| Compound | Space group | System | Theory | Remark | Result | experiment |
|---|---|---|---|---|---|---|
| GaN | P6_3/mmc | NiAs-type input structure | DFT-PBE | - | V/N 10.0 Å^3/atom | GaN (P63mc): volume = 11.52 Å³/atom (diffraction) |
| FePtNi6 | P4/mmm | - | rSCAN | - | density of states within about 0.2 eV of the Fermi energy 1.010 states/eV per atom; spin polarisation in the vicinity of the Fermi level -67.90 %; maximum local spin moment 3.088 μB | - |
| ZrTiS4 | P-6m2 | - | rev-vdW-DF2 | doubtful | density of states within about 0.2 eV of the Fermi energy 0.273 states/eV per atom | - |
| BiSc3O6 | R3 | - | SevenNet-0+D3(BJ) (machine-learned potential) | - | compression modulus 145 GPa | - |
| TaNbO5 | P2_1/m | (001) plane strained biaxially by -0.8% | DFT-PBE | - | electron band mass 0.60 m_0 | - |
| In5Ga2N7 | R3m | - | PET-OMat-S (machine-learned potential) | - | ΔE_f -0.06 eV per atom | - |
| Al2AsBr | Cm | - | PBE+D3(BJ) | - | theoretical E_gap 0.00 eV | - |
| In5AlP6 | P-4m2 | at 3 GPa | DFT-PBEsol | - | lowest zone-center optical phonon frequency (negative if imaginary) 45.19 cm^-1 | - |
| In2O | Pn-3m | - | MACE-MPA-0 (machine-learned potential) | without LO-TO splitting | highest phonon wavenumber at q = 0 (without LO–TO splitting) 236 cm^-1 | - |
| GeScGaTe4 | R3m | - | rev-vdW-DF2 | - | theoretical E_gap 0.00 eV | - |
| Li2TaNbO6 | R3 | +0.8% uniaxial strain along [1-100] | DFT-PBEsol | - | energy relative to the unstrained structure 0.257 meV atom⁻¹; σ (uniaxial, tension positive) 1.502 GPa | - |
| NbW2 | Fmmm | - | DFT-PBEsol | - | density of states within about 0.2 eV of the Fermi energy 0.459 states/eV per atom; mean magnitude of the group velocity on the Fermi surface 7.791 10⁵ m/s | - |
| GaAl2N3 | Immm | -0.8% [100] uniaxial strain | DFT-PBEsol | - | orientationally averaged effective hole mass (harmonic average) 0.703 m_0; energy relative to the unstrained structure 0.895 meV atom⁻¹; σ (uniaxial, tension positive) -4.015 GPa | - |
| NaCl-type InSb | - | - | DFT-PBE | - | density of states within about 0.2 eV of the Fermi energy 0.669 states/eV per atom; mean magnitude of the group velocity on the Fermi surface 9.465 10⁵ m/s; G_H 13.17 GPa; E_VRH 36.17 GPa; elastic stiffness constant C11 102.3 GPa; elastic stiffness constant C12 20.42 GPa | InSb (F-43m): shear modulus = 22.1 GPa (isotropic average of measured elastic constants); InSb (zincblende, F-43m): Young's modulus = 61.9 GPa (isotropic polycrystal average) |
| AlB2-type HfB2 | P6/mmm | - | SCAN | - | ΔE_f -1.05 eV per atom | formation enthalpy = -323.3 kJ/mol (298 K, Langmuir evaporation near 2600 K) |
| Li4GeCO6 | C2 | at 16 GPa | DFT-PBEsol | - | theoretical E_gap 4.39 eV | - |